* MgAg2SiS4 [I-42m], at 2 GPa: LDA V/N 20 Å³/atom
* Pt2Mo [I4/mmm]: LDA V/N 15 Å³/atom [experimental value: Pt2Mo (Immm): volume = 15.06 Å³/atom (diffraction)]
* Ni2Ge [P-62m]: optB88-vdW V/N 12 Å³/atom
* Mg3Pd2Cu [P4/mmm]: LDA V/N 15 Å³/atom
* TiGe [P2_13]: PBEsol V/N 16 Å³/atom
* beta-W-type InNb3, P = 6 GPa: HISS V/N 18 Å³/atom [experimental value: InNb3 (Pm-3n) at ambient pressure: volume = 18.64 Å³/atom (diffraction)]
* GeSi3 [P-4m2], at 0.5 GPa: PBEsol V/N 21 Å³/atom
* Ta2VN3 [P63/mmc]: BEEF-vdW V/N 10 Å³/atom